CeZn2 (Imma): theory against experiment

Volume: experiment: 21.93 Å³/atom (diffraction) | calculated: r²SCAN 21.19 Å³/atom; PBE 20.99 Å³/atom